Computed values

GGA-PBEsol run on SrCa2O3 (P-3m1, no. 164) finished: C13 = 61.91 GPa, C33 = 200.1 GPa, C44 = 74.91 GPa, Poisson's ratio (Voigt–Reuss–Hill average) = 0.229, v_L (polycrystal) = 7.031 km s⁻¹, transverse sound velocity v_t of the polycrystalline aggregate = 4.171 km s⁻¹
DFT-LDA run on B20 PtAl, Zn replacing Pt (Zn_Pt), 1 in 16 (remark: doubtful: it includes the strain energy of another functional's geometry) finished: ΔE_sub = 1.71 eV
r2SCAN+rVV10+SOC run on Ta5VCN5 (P3m1, no. 156), W replacing vanadium (W_V), 1 in 4 finished: density of states within about 0.4 eV of the Fermi energy = 0.219 states/eV per atom
HSE06 hybrid DFT run on Sn5SiGe6 (P1, no. 1), Bi replacing Sn (Bi_Sn) (next to 3 Ge and 1 Sn), 1 in 10 finished: density of states within about 0.4 eV of the Fermi energy = 0.141 states/eV per atom
N12-SX run on Y5Sc3P8 (R-3m, no. 166) finished: mean atomic volume = 20.8 Å³/atom
GGA-PBEsol run on W2IrRh (I4/mmm, no. 139), (100) surface plane, 9.7 Å film finished: WF = 4.74 eV
PET-MAD-S 1.6+D3(BJ) (machine-learned potential) run on NbW2ReSe8 (Imm2, no. 44), neutral Se monovacancy (V_Se) (site 4 of 4), 24-atom cell, from the pure elements finished: defect formation enthalpy ΔH_f = 2.79 eV
GGA-PBEsol run on V3MnO8 (C2, no. 5), neutral O monovacancy (v_O) (site 1 of 4), 24-atom cell (remark: not the ground state) finished: average outward displacement of the defect's nearest neighbors = -0.223 Å, maximum displacement of a host atom from its unrelaxed position = 0.376 Å
MACE-MPA-0 (machine-learned potential) run on Sc2Pt2In (P4/mbm, no. 127), neutral In antisite on the Sc site (In_Sc), 30-atom cell, from the pure elements finished: defect formation enthalpy ΔH_f = 1.58 eV
r2SCAN+D3(BJ) run on Zr2TiSe3Te3 (P3m1), As substituting for Se (site 3 of 3), 1 in 12 finished: ΔE_sub = 1.87 eV
GGA-PBEsol run on Zr3IrGa5 (P-62m), (10-10) surface, 5.7 Å film finished: density of states within about 0.2 eV of the Fermi energy = 0.631 states/eV per atom
GGA-PBEsol run on RbDyO2 (R-3m, no. 166) finished: mean atomic volume = 16.7 Å³/atom [expt.: volume 16.96 Å³/atom (diffraction)]
r2SCAN+rVV10 run on LiFeO3 (Pnna, no. 52), (100) surface plane, 4.8 Å film (remark: not the ground state) finished: IP = 7.05 eV
r2SCAN meta-GGA run on CdBe2Se2S (Cc, no. 9) finished: formation enthalpy = -0.89 eV per atom
HSE06 hybrid DFT run on Ti5Ge3N (P63/mcm), neutral N-on-Ge antisite, 36-atom cell, from the pure elements (remark: doubtful: it includes the strain energy of another functional's geometry) finished: defect formation enthalpy ΔH_f = 1.73 eV
HSE12 run on Mg6Pt2Ag (P-3m1, no. 164), (10-10) surface plane, 4.0 Å film finished: calculated band gap = 0.00 eV